Formula; Symmetry; System; Functional; Theoretical band gap Eg [eV]; lab value
HfZrCu2; P4mm, no. 99; using the HfZrAg2 cell parameters; DFT-HSE06; 0.00; -
Sc2NiAl; Pmm2, no. 25; -; DFT-HSE06; 0.00; -
In2Ga2Se3Te; Cm, no. 8; (100)-plane biaxial strain: +2%, cell clamped out of plane; r2SCAN+D3(BJ); 0.60; -
Ca3SeO6; R-3, no. 148; -; rev-vdW-DF2; 3.00; -
Cs2Li4BiSb; Pmm2; -; DFT-PBEsol; 0.62; -
ScNbO4 (scandium niobate); Cmc2_1, no. 36; (001)-plane biaxial strain: +2.4%, cell clamped out of plane; DFT-HSE06; 4.45; unstrained ScNbO4 (monoclinic wolframite-type, P2/c): band gap = 4.8 eV (powder, UV-vis diffuse reflectance)
zinc-blende ZnS; F-43m, no. 216; -; DD-RSH-CAM; 4.04; band gap = 3.7 eV (zinc blende)
RhAsSe; P2_13, no. 198; -; rev-vdW-DF2; 0.83; -
Mg2Sc2Ni; Fmmm, no. 69; -; DFT (LDA); 0.00; -
BeCdSSe; Pmc21; -; WC; 1.80; -
Sr2SeS2; C2/m, no. 12; -; r2SCAN+D4; 1.50; -
BaZn3; P4/mmm, no. 123; -; DFT-PBEsol; 0.00; -